| formula | space group | case | expt. | functional | result |
|---|---|---|---|---|---|
| hexagonal tantalum diboride | - | - | a = 3.098, c = 3.227 Å (AlB2 type) | optB88-vdW | a 3.094 Å; lattice constant c 3.351 Å |
| CsO<sub>8</sub>Te<sub>3</sub>Y | R-3, No. 148 | on the r2SCAN structure | - | HSE06 | computed E<sub>gap</sub> 4.67 eV |
| BaCoF<sub>4</sub> | Cmc2<sub>1</sub>, No. 36 | - | volume 15.11 Å³/atom (296 K, diffraction) | HSE06+D3 | cell volume per atom 14.8 Å³ per atom |
| lanthanum oxybromide | P4/nmm, No. 129 | - | - | r2SCANh | formation enthalpy -3.34 eV/atom |